DFT results

Calculations on InAlPSb (space group R3m) with r2SCAN (remark: doubtful: the gap is so narrow that the bands may be crossed or inverted) yield a calculated smallest direct gap of 0.128 eV.
With r2SCAN+rVV10, we obtain for ZrPt₂S₂Se₄ (space group C2/m) a calculated band gap of 0.7 eV.
With r2SCAN+SOC, we obtain for the Hf-Pd compound Hf₈Pd (space group I4/mmm) a volume of 21 Å³ per atom.
Calculations on HfCuSn (space group P-6m2) with r2SCAN yield a lattice constant a of 4.409 Å, a lattice constant c of 6.547 Å, a density of 10.87 g/cm³ and a mean distance to the nearest neighbour of 2.693 Å.
Calculations on B₅P₃AsSb (space group R3m) (+3.6% [11̄00]/[0001] shear strain) with HSE06 yield a calculated smallest direct gap of 2.453 eV, an energy relative to the unstrained cell of 6.682 meV/atom and a shear stress of 4.460 GPa.
With r2SCAN, we obtain for hexagonal diamond (C) a shear modulus (Hill average) of 554.4 GPa, a Young's modulus (Hill average) of 1179 GPa, an elastic constant C11 of 1244 GPa, an elastic constant C12 of 94.38 GPa, an elastic constant C13 of 5.80 GPa and an elastic constant C33 of 1355 GPa. In experiments on C (diamond, Fd-3m), the shear modulus is 536 GPa (Voigt average of single-crystal constants) and the Young's modulus is 1141 GPa (indenter tip).
With r2SCAN, we obtain for PdRh3Co6 (space group Amm2) a density of states within about 0.4 eV of the Fermi level of 1.013 states/eV per atom, a spin polarisation near the Fermi level of -47.43 % and a largest spin moment on one atom of 2.030 μB.
With r2SCAN-L, we obtain for the Ti-Sn compound Ti₂Sn (space group P6₃/mmc) (ε_biax = +3% in the (0001) plane) a volume of 19 Å³ per atom. As measured, unstrained Ti2Sn (P63/mmc) has a volume of 17.81 Å³/atom (diffraction).
Calculations on Hf₂SSeTe₂ (space group Imm2) with PBEsol (remark: without LO-TO splitting) yield a top optical phonon of 255 cm⁻¹.
Calculations on the Ni-In-Sn compound NiInSn (space group Ima2) with PET-OMat-S (machine-learned potential) yield a bulk modulus of 81 GPa.
With HSE06, we obtain for calcium lanthanum sulfide (Ca₂LaS₃) (space group P3̄m1) a density of states within about 0.2 eV of the Fermi level of 0.218 states/eV per atom, a shear modulus (Hill average) of 42.72 GPa, a Young's modulus (Hill average) of 105.8 GPa, an elastic constant C11 of 119.9 GPa, an elastic constant C12 of 35.17 GPa and an elastic constant C13 of 45.64 GPa.
With r2SCAN0, we obtain for francium indium oxide (FrInO₂) (space group I4̄2d) a calculated band gap of 4.2 eV.